Computed values

CsKInBi [R3m]; BLYP; direction-averaged hole mass mh (harmonic mean): 0.641 m₀
TlAgMnSnCl6 [R3]; DFT-PBEsol; direction-averaged hole mass mh (harmonic mean): 0.866 m₀; max. atomic spin moment ms: 4.361 μB; 50th-percentile optical transition energy: 5.899 eV
Zn2Al2S2Se3 [P-3m1]; AK13; direction-averaged hole mass mh (harmonic mean): 0.622 m₀
GaS [R-3m], -2% biaxial strain in the (10-10) plane; r2SCAN+rVV10; direction-averaged hole mass mh (harmonic mean): 0.455 m₀
ZrS3 [P2_1/m], -2.25% uniaxial strain along [001], other dimensions held; GFN1-xTB (tight binding) (remark: doubtful: it relaxed to a cell whose proportions differ from the given one's by over 8%); direction-averaged hole mass mh (harmonic mean): 1.376 m₀; strain energy Es: 2.340 meV per atom; longitudinal stress in uniaxial tension (+) or compression (−): -1.825 GPa; vs expt.: unstrained ZrS3 (P21/m): hole mass = 0.49 m_e (along a, nano-ARPES)
Ir2BiAsS2 [P2_1]; vdW-DF-C09; direction-averaged hole mass mh (harmonic mean): 0.451 m₀
HfMo2S8 [P-3m1]; DFT (LDA); direction-averaged hole mass mh (harmonic mean): 0.663 m₀
Ti3Si4C7 [R3m], +2.4% biaxial strain in the (0001) plane; WC; direction-averaged hole mass mh (harmonic mean): 3.021 m₀
alpha-O; HISS (remark: doubtful); direction-averaged hole mass mh (harmonic mean): 5.265 m₀
NaAgTlAlS4 [I-4], on the lattice of CuAgTlAlS4; DFT-r2SCAN; direction-averaged hole mass mh (harmonic mean): 1.246 m₀
Mg2Pb3S3Se2 [Imm2], +1% biaxial strain in the (001) plane; DFT-PBEsol; direction-averaged hole mass mh (harmonic mean): 0.258 m₀; strain energy Es: 1.568 meV per atom; mean biaxial stress (tension positive): 1.084 GPa
SrPbCl6 [R-3m], on the lattice of SrPtCl6; r2SCAN+rVV10 (remark: doubtful); direction-averaged hole mass mh (harmonic mean): 0.592 m₀
Hg6TeS3Se2, isolated sheet; DFT (LDA); direction-averaged hole mass mh (harmonic mean): 0.238 m₀
C8H20AuF6N4P [C2/m], at 3 GPa; r2SCAN+D3(BJ) (remark: doubtful); direction-averaged hole mass mh (harmonic mean): 2.674 m₀
Sr3Mg3SeTeS4 [C2]; DFT-PBEsol; direction-averaged hole mass mh (harmonic mean): 0.564 m₀
MgHg2Pb2Te5 [Imm2]; DFT-PBEsol; direction-averaged hole mass mh (harmonic mean): 0.546 m₀
MgHgS2 [P21/m]; GLLB-SC; direction-averaged hole mass mh (harmonic mean): 0.515 m₀
TiSSe [I2_12_12_1], +2% uniaxial strain along [010]; WC; direction-averaged hole mass mh (harmonic mean): 0.783 m₀
C6H8As2 [P2_1/c], at 2 GPa; DFT-r2SCAN; direction-averaged hole mass mh (harmonic mean): 0.369 m₀
ordered Sr0.25Ca0.75Po [Pm-3m], +1% biaxial strain in the (110) plane; DFT-r2SCAN; direction-averaged hole mass mh (harmonic mean): 0.288 m₀; 50th-percentile optical transition energy: 4.769 eV; strain energy Es: 1.377 meV per atom; mean biaxial stress (tension positive): 0.666 GPa
SiO2 [P1], +1% uniaxial strain along [100]; GLLB-SC (remark: doubtful); direction-averaged hole mass mh (harmonic mean): 5.541 m₀
K2TlPO4 [Imm2], -0.75% biaxial strain in the (001) plane; DFT-r2SCAN (remark: doubtful); direction-averaged hole mass mh (harmonic mean): 1.309 m₀
ScAgCr2O8 [I-4m2]; DFT-r2SCAN; direction-averaged hole mass mh (harmonic mean): 2.184 m₀
Bi2O2Se [I4/mmm], -0.8% uniaxial strain along [100]; DFT-PBEsol; direction-averaged hole mass mh (harmonic mean): 0.460 m₀; strain energy Es: 0.489 meV per atom; longitudinal stress in uniaxial tension (+) or compression (−): -0.976 GPa; vs expt.: unstrained Bi2O2Se (I4/mmm): hole mass = 0.3 m_e (single crystal, transverse, ARPES)
Ba3ZnP2O [P4/mmm]; HLE17; direction-averaged hole mass mh (harmonic mean): 0.526 m₀
Zn2SiO4-V [Imma], -3.6% biaxial strain in the (100) plane, other dimensions held; DFT-PBEsol (remark: doubtful); direction-averaged hole mass mh (harmonic mean): 1.157 m₀
C4H8N2O2Se [P-1], -1% biaxial strain in the (010) plane; r2SCAN+D3(BJ)-ATM (remark: doubtful: the cell may not be fully relaxed); direction-averaged hole mass mh (harmonic mean): 3.491 m₀
C18H8B2N4O4 [P-1], at 1 GPa; r2SCAN+rVV10 (remark: doubtful); direction-averaged hole mass mh (harmonic mean): 0.974 m₀
CaMg3Ge8O20 [Pm]; SG4; direction-averaged hole mass mh (harmonic mean): 2.637 m₀; 50th-percentile optical transition energy: 9.995 eV
Mg2SnSiN4 [I-42m], at 4.5 GPa; PBEsol+D3; direction-averaged hole mass mh (harmonic mean): 1.323 m₀
CSe2 [P42/mnm]; HSE06+D3 (remark: doubtful); direction-averaged hole mass mh (harmonic mean): 0.923 m₀
Pb4CdSe2Te3 [I4mm]; DFT-r2SCAN; direction-averaged hole mass mh (harmonic mean): 0.249 m₀